DFT results

r²SCAN0 run on BaCuO7Si2Sr (P2_1) finished: computed band gap = 5.3 eV
HSE12 run on Se4Ta3Te2 (Cm) finished: computed band gap = 0.0 eV
HSE12s run on PtRhScY (P4mm), (110) facet, 7.0-Å-thick slab finished: computed band gap = 0.0 eV
r²SCAN+D3(BJ)-ATM+SOC run on Cs2F6Ti (Fm-3m), (110) facet, 9.5-Å-thick slab finished: computed band gap = 5.3 eV
DFT-HSE06 run on AcO6OsRb2 (Fm-3m), (110) facet, 9.2-Å-thick slab finished: computed band gap = 0.0 eV
HSE12 run on Cu2GeHgSe2Te2 (Fmm2) (remark: doubtful) finished: computed band gap = 0.6 eV
r²SCAN+D3(BJ)-ATM run on Mo2V7 (C2/m), (100) facet, 4.5-Å-thick slab finished: computed band gap = 0.0 eV
DFT-HSE06 run on Ca4Sb2N, (100) film, about 10 Å thick (on the ordered crystal's own axes), with Sr for the outermost Ca finished: computed band gap = 0.0 eV
HISS run on Li2O (P4_2/mnm) finished: computed band gap = 6.0 eV [observed: Li2O (Fm-3m): optical gap 6.6 eV (optical absorption)]
PBEsol+SOC run on Cd2EuSb2 (P-3m1), (0001) facet, 14.9-Å-thick slab finished: computed band gap = 0.0 eV [observed: bulk Cd2EuSb2 (P-3m1): band gap 0.52 eV (4 K, infrared transmission edge)]
DFT (LDA) run on Co2GaOs2 (Cm) finished: computed band gap = 0.0 eV
DFT-r2SCAN run on LiS2Sn (R-3m), (10-10) facet, 6.5-Å-thick slab finished: computed band gap = 0.0 eV
DFT-HSE06 run on pyroxene CaGe2O6Zn, (001) facet, 10.5-Å-thick slab finished: computed band gap = 4.3 eV
optB88-vdW run on Ca2Pd6Sb3 (P-62m), (10-10) facet, 13.2-Å-thick slab finished: computed band gap = 0.0 eV
DFT-r2SCAN run on RbS2Tb (R-3m) finished: computed band gap = 1.3 eV
DFT-HSE06 run on Co3Fe2, (0001) surface slab, t_film ≈ 10 Å, surface ∥ parent {111}_cubic (remark: not the ground state) finished: computed band gap = 0.0 eV